Computed values

Task: estimate the GGA-PBE result for RbO4I (F-43m) (at 1.5 GPa).
Answer: cell volume per atom 23.2 Å^3/atom
When RbO4I (I41/a) at ambient pressure is measured, the volume is 19.04 Å³/atom (diffraction).

Q: What does SevenNet-l3i5 (machine-learned potential) give for Mg₂Bi (P-6m2, #187) (remark: doubtful: it relaxed to a cell whose proportions differ from the given one's by over 8%)?
A: The cell volume per atom is 26.5 Å^3/atom.

Q: What does GGA-PBEsol give for Sb₄Ga₃P₅As₂ (R3m, #160)?
A: The cell volume per atom is 26.2 Å^3/atom.

Task: estimate the PET-MAD-S 1.6 (machine-learned potential) result for In₃Al₂BN₆ (P31m, #157) (+1% uniaxial strain along [0001]).
Answer: cell volume per atom 12.0 Å^3/atom

Q: What does LDA give for Mg₃Hg₃Zn₂Se₈ (Cmm2, #35)?
A: The cell volume per atom is 25.7 Å^3/atom.

Task: estimate the PET-MAD-S 1.6 (machine-learned potential) result for SnGeN2 (Ima2).
Answer: cell volume per atom 13.8 Å^3/atom

Q: What does GGA-PBEsol give for Nb₂Cu (P4/mmm, #123)?
A: The cell volume per atom is 17.5 Å^3/atom.

Task: estimate the PBE+D3(BJ) result for Mo₃ReS₈ (Imm2, #44) (-1% biaxial strain in the (010) plane).
Answer: cell volume per atom 16.9 Å^3/atom

Q: What does GGA-PBEsol give for YCu (Pm-3m) (at 4 GPa)?
A: The cell volume per atom is 19.2 Å^3/atom.

Q: What does GGA-PBE give for PtCu₂ (C2/m, #12) (+1% biaxial strain in the (001) plane)?
A: The cell volume per atom is 13.5 Å^3/atom.

Q: What does r²SCAN+D3(BJ) give for CsAgF2 (P4/mmm)?
A: The cell volume per atom is 21.0 Å^3/atom.

Task: estimate the PET-OMAD-S (machine-learned potential) result for Hf₂ZrTiN₄ (P2/m, #10) (+1% biaxial strain in the (001) plane).
Answer: cell volume per atom 11.1 Å^3/atom

Q: What does PET-OMAD-S (machine-learned potential) give for alpha-Si₃N₄?
A: The cell volume per atom is 10.5 Å^3/atom.
As measured, it has a volume of 10.49 Å³/atom (diffraction).

Task: estimate the r²SCAN+D3(BJ) result for CuSe (Cmcm, #63).
Answer: cell volume per atom 19.2 Å^3/atom
When CuSe (P63/mmc) is measured, the volume is 19.31 Å³/atom (diffraction).

Task: estimate the rev-vdW-DF2 result for AsI₃ (R-3, #148) (at 1 GPa).
Answer: cell volume per atom 34.8 Å^3/atom
In the lab, AsI3 (R-3) at ambient pressure shows a volume of 40.19 Å³/atom (diffraction).

Task: estimate the LDA result for ZnO (P4₂/mnm, #136).
Answer: cell volume per atom 11.8 Å^3/atom
When ZnO (P63mc) is measured, the volume is 11.80 Å³/atom (diffraction).

Q: What does PET-OMAD-S (machine-learned potential) give for Pb₂HgH₆ (I4/mmm, #139)?
A: The cell volume per atom is 12.2 Å^3/atom.

Task: estimate the GGA-PBE result for Hf3SiO8 (P-43m).
Answer: cell volume per atom 10.5 Å^3/atom

Q: What does GGA-PBEsol give for Li2TaNbO6 (Amm2)?
A: The cell volume per atom is 13.9 Å^3/atom.

Q: What does PET-OMat-S (machine-learned potential) give for V₂Ir₃Cu₃ (P-4m2, #115) (at 5 GPa)?
A: The cell volume per atom is 12.9 Å^3/atom.

Q: What does optB88-vdW give for CuS (P42/mmc) (-1.6% uniaxial strain along [100])?
A: The cell volume per atom is 18.4 Å^3/atom.
As measured, unstrained CuS (P63/mmc) has a volume of 16.96 Å³/atom (295 K, diffraction).

Task: estimate the GGA-PBEsol result for Na3In2F5 (I4/mmm).
Answer: cell volume per atom 15.1 Å^3/atom

Q: What does PBE+D3(BJ) give for CuGaO₂ (I4mm, #107)?
A: The cell volume per atom is 13.0 Å^3/atom.
When CuGaO2 (R-3m) is measured, the volume is 11.32 Å³/atom (diffraction).

Task: estimate the PET-MAD-S 1.6 (machine-learned potential) result for GeSi₂C₂Sn (P3m1, #156) (+2.4% biaxial strain in the (0001) plane).
Answer: cell volume per atom 16.0 Å^3/atom